Calculated properties

According to PET-OMat-S (machine-learned potential), Au<sub>2</sub>AgZn in P4/mmm has a V/N of 17.0 Å^3/atom.
According to GGA-PBEsol, Zr<sub>3</sub>Cu<sub>4</sub>Si<sub>2</sub> in P-62m has a V/N of 15.1 Å^3/atom. In experiments on it, the volume is 15.55 Å³/atom (diffraction).
At the r2SCAN+D3(BJ) level, MgAl<sub>2</sub>Se<sub>4</sub> in P-42m shows a formation energy from the elements of -1.14 eV atom⁻¹.
According to PET-OMAD-S (machine-learned potential), Pd<sub>2</sub>CuSn<sub>4</sub> in R-3m (P = 2 GPa) has a V/N of 20.0 Å^3/atom.
According to HISS, HfRhIrSn in F-43m has a N(E) within ~0.2 eV of E<sub>F</sub> of 0.563 states/eV per atom and a mean Fermi velocity ⟨v<sub>F</sub>⟩ of 5.027 10⁵ m/s.
At the MACE-MPA-0 (machine-learned potential) level, Cd<sub>2</sub>SnZn<sub>2</sub>Te<sub>5</sub> in Imm2 shows a V/N of 35.9 Å^3/atom.
At the AM05 level, Hf<sub>2</sub>S in P6<sub>3</sub>/mmc (remark: doubtful) shows a N(E) within ~0.2 eV of E<sub>F</sub> of 0.465 states/eV per atom.
At the HSE level, BeCd<sub>3</sub>Se<sub>2</sub>Te<sub>2</sub> in Pmm2 shows a calculated band gap of 1.51 eV.
At the optB86b-vdW level, Mn3Mo in Immm (-2.4% biaxial strain in the (001) plane, other dimensions held) shows a calculated band gap of 0.00 eV.
At the RS-DDH level, Li2SnPbBr6 in Pm shows a calculated band gap of 4.06 eV.
At the HSE level, Rb<sub>2</sub>SnH<sub>6</sub> in P-3m1 (constrained to the K<sub>2</sub>SnH<sub>6</sub> lattice) shows a lowest zone-center optical phonon frequency (negative if imaginary) of 80.17 cm^-1.
At the MVS level, Ga<sub>2</sub>In<sub>2</sub>AsSb<sub>3</sub> in R3m (remark: doubtful: so small a gap may close between the k-points) shows a calculated band gap of 0.03 eV.
At the HSE level, CsZnBiBr<sub>6</sub> in P312 shows a calculated smallest valence-to-conduction band gap at the same k-point of 4.411 eV.
According to SevenNet-l3i5 (machine-learned potential), Hg<sub>3</sub>Al<sub>3</sub>Sb<sub>3</sub>SO<sub>2</sub> in Cm (remark: without LO-TO splitting) has a highest Γ-point phonon frequency of 784 cm^-1.
At the GGA-PBEsol level, Hf<sub>2</sub>BSe in R3m (constrained to the Hf<sub>2</sub>CSe lattice) shows an ab-plane electron-phonon resistivity at 300 K of 23.98 μΩ cm, a phonon-induced electrical resistivity in the c direction at 300 K of 49.85 μΩ cm, an electron-phonon interaction constant lambda of 0.398 and a mean free path l<sub>e</sub> of conduction electrons at 300 K of 5.520 nm.
According to LDA, RbPdH3 in P63/mmc has a formation energy from the elements of -0.41 eV atom⁻¹.
According to SG4, Cr3Ge in Pm-3n has a lowest zone-center optical phonon frequency (negative if imaginary) of 161.9 cm^-1.
At the GGA-PBEsol level, ZrMoGe<sub>2</sub>Sb<sub>2</sub> in P4mm (remark: without LO-TO splitting) shows a highest Γ-point phonon frequency of 249 cm^-1.
At the HSE level, cubic KTaO<sub>3</sub> (uniaxial strain ε = +1% along [111]) shows a calculated band gap of 3.48 eV. Measurements on unstrained KTaO3 (Pm-3m) find a band gap of 3.4 eV.
At the r2SCAN+D3(BJ)-ATM level, BaSbBiO<sub>6</sub> in P312 (remark: doubtful) shows a hole effective mass (harmonic mean over directions) of 5.139 m0.
At the PET-OMat-S (machine-learned potential) level, wurtzite-stannite Cu<sub>2</sub>CdSiSe<sub>4</sub> (strained +4.5% in shear between [100] and [001]) shows a strain-induced change in total energy of 3.128 meV per atom and a shear stress of 0.965 GPa.
According to MACE-MPA-0 (machine-learned potential), Hg3ZnSTe3 in R3m has a lowest zone-center optical phonon frequency (negative if imaginary) of 21.21 cm^-1.
At the HSE level, LaPdMnGe<sub>2</sub> in I-4m2 ((110) biaxial strain, ε = +1%) shows a calculated band gap of 0.00 eV.
At the MACE-MPA-0 (machine-learned potential) level, Ga2AlN2P in Imm2 shows a lowest zone-center optical phonon frequency (negative if imaginary) of 129.2 cm^-1.